Computed values

Calculations on In$_2$Al$_2$PSb$_3$ (Pmm2) with rSCAN yield a theoretical energy gap of 0.73 eV. Calculations on EuSnN$_2$ (P3m1) with LAK yield a theoretical energy gap of 0.00 eV. With HSE06@PBE, we obtain for SnCdO2 (P4mm) (on the lattice of SnZnO2) a theoretical energy gap of 0.98 eV. Calculations on InGa$_3$Se$_4$ (P3m1) (ε$_{biax}$ = +2% in the (0001) plane, all other strains zero) with PBE+D3(BJ) yield a theoretical energy gap of 0.23 eV. With GGA-PBE, we obtain for In2GaAlO6 (P-6m2) (-0.5% biaxial strain in the (0001) plane) a theoretical energy gap of 1.65 eV. With r2SCANh, we obtain for Hf$_2$ZrSiO$_8$ (P-4m2) (at 1.5 GPa) a theoretical energy gap of 3.09 eV. With GGA-PBEsol, we obtain for FeCoB2 (P21/m) (+2.4% biaxial strain in the (010) plane, other dimensions held) a theoretical energy gap of 0.00 eV. With GGA-PBE, we obtain for K$_2$Au$_4$CdS$_4$ (Ibam) (ε$_{biax}$ = +1.5% in the (010) plane, all other strains zero) a theoretical energy gap of 1.96 eV. In experiments on unstrained K2Au4CdS4 (orthorhombic), the band gap is 2.79 eV. With GGA-PBE, we obtain for CoPtSi4 (I41/amd) (on the lattice of CoNiSi4) a theoretical energy gap of 0.00 eV. Calculations on La$_3$Ge$_2$N$_3$O$_4$ (I-4m2) with LAK yield a theoretical energy gap of 1.03 eV. Calculations on NbZr$_2$O$_6$ (Immm) (biaxial ε$_∥$ = -2.4%, (001) plane) with GGA-PBEsol yield a theoretical energy gap of 0.00 eV. With r²SCAN, we obtain for Zr$_3$Mo$_2$N$_5$ (R-3m) a theoretical energy gap of 0.00 eV. Calculations on ZrSSe (P3m1) (+2.4% [11-20] uniaxial strain) with GW (G₀W₀@PBE) yield a theoretical energy gap of 1.04 eV. Experiment gives ZrSSe (P-3m1) a band gap of 1.46 eV (single crystal, n-type, approximate). With HSEsol, we obtain for InScO3 (R-3) a theoretical energy gap of 4.77 eV. Calculations on FeSi-type RuSi with GGA-PBE yield a theoretical energy gap of 0.23 eV. In the lab, it shows a band gap of 0.31 eV (activated resistivity). With GW (G₀W₀@PBE), we obtain for zinc-blende SiGe a theoretical energy gap of 1.02 eV. When Si0.5Ge0.5 (alloy, amorphous) is measured, the optical gap is 1.45 eV (film, hydrogenated a-Si,Ge:H, about 50 at.% Ge, glow discharge, Tauc plot). With HSE, we obtain for ferroelectric CsH$_2$PO$_4$ (biaxial ε$_∥$ = -2.4%, (001) plane) a theoretical energy gap of 7.28 eV. Calculations on Ge$_3$Si$_3$N$_8$ (R3) (+0.75% [0001] uniaxial strain) with HSE06@PBE yield a theoretical energy gap of 4.52 eV. With GGA-PBEsol, we obtain for Re$_3$N (P-6m2) (ε$_{biax}$ = +3% in the (11-20) plane, all other strains zero) a theoretical energy gap of 0.00 eV. With GGA-PBE, we obtain for NiAgCu$_2$ (P4/mmm) a theoretical energy gap of 0.00 eV. Calculations on W2S3Se (P-3m1) (-1.2% biaxial strain in the (0001) plane) with LDA (VWN) yield a theoretical energy gap of 0.64 eV. Calculations on double perovskite Ba$_2$ScNbO$_6$ with HSEsol yield a theoretical energy gap of 4.22 eV. With GGA-PBEsol, we obtain for Li$_9$P$_2$N (R-3m) (biaxial ε$_∥$ = -1.5%, (10-10) plane) a theoretical energy gap of 0.90 eV. With GGA-PBEsol, we obtain for Ge$_3$Hf$_3$N$_8$ (P-6) a theoretical energy gap of 1.37 eV.